Calculated properties

MnCoNi6 in P4/mmm was studied in SevenNet-0 (machine-learned potential), where its single-crystal elastic constant C44 equals 86.05 GPa, its Poisson's ratio (Hill) equals 0.343, its polycrystalline P-wave velocity equals 5.547 km/s, its transverse sound velocity v_t of the polycrystalline aggregate equals 2.714 km/s and its elastic-constant Debye temperature T_D equals 407.6 K. Ta3NbS8 in #25 (-1% biaxial strain in the (010) plane) was studied in optB88-vdW, where its calculated bandgap energy equals 0.00 eV. CoNiSn4 in R-3m was studied in PBE (remark: doubtful: it includes the strain energy of another functional's geometry), where its formation energy from the elements equals -0.10 eV/atom. Within PET-OMat-S (machine-learned potential), wurtzite CdO in P63mc (-2% biaxial strain in the (11-20) plane) is found to have a V/N of 16.8 Å3/atom. Measurements on unstrained CdO (Fm-3m) find a volume of 12.94 Å³/atom (diffraction). Within PBE, Mn2STe in P21/m is found to have a V/N of 20.1 Å3/atom. Within r2SCAN, Y4AsO4Cl in #10 (-1% uniaxial strain along [010]) (remark: doubtful) is found to have a hole effective mass (harmonic mean over directions) of 0.682 m_0. Within PET-OMat-S (machine-learned potential), In2NP in P3m1 is found to have a formation energy from the elements of 0.07 eV/atom. Within rigid-ion Morse (force field), Mg3Zn2O5 in R-3m (at 8 GPa) is found to have a V/N of 9.0 Å3/atom. Within PBE, In3Ga2P3As2 in R3m (at 3 GPa) (remark: doubtful: the gap is so narrow that the bands may be crossed or inverted) is found to have a calculated direct band gap of 0.063 eV. Within LDA, Cu2CdSnO4 in #164 (+0.75% biaxial strain in the (0001) plane) is found to have a net magnetization of 0.06 μ_B/atom. Within PBE, RbAgAu6S4 in Cm is found to have a formation energy from the elements of -0.14 eV/atom. Within HSE06@PBE, SiGe in #51 (+0.5% biaxial strain in the (001) plane) is found to have a calculated bandgap energy of 0.86 eV. In experiments on Si0.5Ge0.5 (alloy, amorphous), the optical gap is 1.45 eV (film, hydrogenated a-Si,Ge:H, about 50 at.% Ge, glow discharge, Tauc plot). Within HSE06, cubic cadmium telluride (on the lattice of HgTe) is found to have a calculated direct band gap of 1.425 eV. In the lab, unstrained CdTe (F-43m) shows a band gap of 1.56 eV (bulk). rock-salt zirconium monosulfide in #225 was studied in PBEsol (remark: doubtful), where its DOS near E_F (about ±0.2 eV) equals 0.676 states/eV per atom. Cd3Tl in #166 was studied in MACE-MPA-0 (machine-learned potential), where its formation energy from the elements equals 0.04 eV/atom. Sr3Sn2O7 in I4/mmm was studied in HSE06, where its calculated direct band gap equals 4.385 eV. Within LDA, lithium arsenide (Li3As) in #194 is found to have a VRH shear modulus G of 33.67 GPa, an aggregate Young's modulus Y (VRH) of 78.72 GPa, a single-crystal elastic constant C11 of 99.27 GPa, a single-crystal elastic constant C12 of 21.76 GPa and a single-crystal elastic constant C13 of 3.38 GPa. Pt6STe5 in #8 (+5.4% shear strain between [100] and [010]) was studied in PBE, where its DOS near E_F (about ±0.4 eV) equals 0.466 states/eV per atom. 2H-tungsten diselenide (+1% biaxial strain in the (0001) plane, other dimensions held) was studied in GFN1-xTB (tight binding), where its conduction-band effective mass equals 0.64 m_0. Within LDA, β-tin monoselenide (+1% biaxial strain in the (010) plane) is found to have a wavenumber of the lowest-lying optical phonon at the Brillouin zone centre (negative if imaginary) of -42.72 cm⁻¹. TiCu in #187 was studied in PBE, where its DOS near E_F (about ±0.2 eV) equals 1.067 states/eV per atom and its average electron speed at the Fermi level equals 2.940 10⁵ m/s. ZrTi2Si2Ge in Cmmm (+0.75% uniaxial strain along [100]) was studied in rev-vdW-DF2, where its V/N equals 16.5 Å3/atom. Within PBE, CoRu in #129 is found to have a net magnetization of 0.62 μ_B/atom. HfWN2 in #187 (-1.6% uniaxial strain along [0001]) was studied in PBE, where its mean transverse normal strain equals 0.444 %. ditantalum silicide (Ta2Si) in #140 was studied in PET-OMat-S (machine-learned potential), where its V/N equals 16.2 Å3/atom. InCuO in #67 (at 10 GPa) was studied in PBEsol, where its DOS near E_F (about ±0.2 eV) equals 0.156 states/eV per atom. Within GFN1-xTB (tight binding), wurtzite indium(III) nitride in #186 is found to have a V/N of 17.4 Å3/atom. Experiment gives it a volume of 15.39 Å³/atom (diffraction). SrCaSn2O6 in #121 was studied in LDA, where its conduction-band effective mass equals 0.31 m_0. Pb3SnTi2O9 in #65 (at 4.5 GPa) was studied in PBEsol, where its calculated bandgap energy equals 2.30 eV. Within r2SCAN, cubic perovskite SRO (remark: doubtful) is found to have a net magnetization of 0.45 μ_B/atom. In the lab, SrRuO3 (orthorhombic perovskite, Pnma) shows a saturation moment per atom of 0.28 μB. Ag2CuSn in Pmm2 was studied in SevenNet-l3i5 (machine-learned potential), where its bulk modulus K equals 87 GPa. Within SevenNet-0 (machine-learned potential), Na2YSe2F in #65 is found to have a V/N of 24.3 Å3/atom.